First-principles data

| Crystal | Symmetry | System | Method | Remark | Calculated energy band gap [eV] | observed |
|---|---|---|---|---|---|---|
| Li2GeSe3 | Cc, No. 9 | - | AM05 | - | 1.6 | - |
| Zn2HfSnO6 | P21/c, No. 14 | (010) surface, slab thickness = 8.0 Å | LDA | - | 2.0 | - |
| 2H-WSSe | - | 2D sheet, 1L | PBE0@PBE | - | 3.0 | WSSe (P3m1): optical gap 1.9 eV (film, 1 layer, 0 K, photoluminescence) |
| PdSeS | P21/c, No. 14 | - | r²SCAN | doubtful: so small a gap may close between the k-points | 0.1 | PdSeS (PdS2 type): band gap 0.65 eV |
| In3GaSe3S | Cm, No. 8 | 2D sheet, 2-layer slab | HSEsol | - | 1.9 | - |
| dilead trioxide (Pb2O3) | P21/c, No. 14 | - | PBE | - | 1.0 | - |
| 3C-SiC | F-43m | - | HSE06@PBE | - | 2.3 | band gap 2.2 eV (3C, bulk) |
| AlIr | R-3m, No. 166 | (11-20) surface, slab thickness = 5.6 Å | r²SCAN | - | 0.0 | - |
| Ga2AlInAs2Bi2 | Pm | - | PBEsol | - | 0.0 | - |
| α-caesium chloride | - | (110) surface, slab thickness = 17.2 Å | HSE06@PBE | - | 5.7 | bulk CsCl (Pm-3m): band gap 8.3 eV |
| ScBiSSeTe | - | 2D sheet | HSE06 | - | 1.3 | - |
| lithium hydride (LiH) | Fm-3m, No. 225 | - | HSE06 | - | 4.1 | - |
| hafnium germanate (HfGeO4) | Cmmm, No. 65 | - | HSE06@PBE | - | 3.4 | - |
| SiO2 | Pna21 | (100) surface, 10.2 Å film | LDA | - | 2.3 | SiO2 (P3221): optical gap 8.5 eV (the onset of absorption, not the exciton's peak, at 80 K, by optical absorption, on a single crystal) |
| NiPdSi2 | Pmn21 | (100) surface, 6.8 Å film | PBEsol | - | 0.0 | - |
| SrCaPt3O8 | R3m | - | PBE0@PBE | - | 3.2 | - |
| wurtzite MgTe | P63mc | - | PBE | - | 2.4 | band gap 3.49 eV (β, wurtzite, direct) |
| Al4In2Ga2Te3Se5 | Pm | - | PBE0@PBE | - | 2.2 | - |
| TiGeSi | Fdd2, No. 43 | (100) surface, slab thickness = 6.1 Å | PBEsol | - | 0.0 | - |
| NaAg2SbS4 | I-42m, No. 121 | (100) surface, slab thickness = 6.1 Å | HSE06@PBE | - | 2.4 | - |
| antifluorite rubidium(I) oxide | - | - | HSE06@PBE | - | 3.0 | - |
| BiScSe2Te | R3m, No. 160 | 2D sheet, 3-layer slab | PBE+D3(BJ) | - | 0.0 | - |
| Sc3AlN4 | Pm-3m, No. 221 | - | r²SCAN | - | 0.8 | - |
| elemental ruthenium (Ru) | Fm-3m, No. 225 | (001) surface, slab thickness = 5.6 Å | PBEsol | - | 0.0 | bulk Ru (phase not stated): band gap 0 eV (a metal, no gap) |
| SrGaSiH | P3m1, No. 156 | (11-20) surface, slab thickness = 6.3 Å | PBE | - | 0.2 | - |
| gold sesquioxide (Au2O3) | Fdd2, No. 43 | (010) surface, slab thickness = 12.8 Å | PBE | - | 0.3 | - |
| RhCo | P-6m2, No. 187 | (11-20) surface, slab thickness = 5.2 Å | vdW-DF-cx | - | 0.0 | - |
| Sr2HfZrO6 | C2/m | - | HSE06 | - | 5.3 | - |
| Y2Ga3Al3N8 | Pm, No. 6 | - | HSE06@PBE | - | 3.5 | - |
| hafnium(IV) oxide (HfO2) | C2/m, No. 12 | (100) surface, slab thickness = 18.9 Å | PBE0@PBE | - | 5.9 | bulk HfO2 (phase not stated): band gap 5.68 eV |
| CdBiS2Br | C2/m, No. 12 | (100) surface, slab thickness = 13.2 Å | HSE03 | - | 1.4 | - |
| InAlO3 | P63/mmc, No. 194 | - | PBEsol | - | 2.3 | - |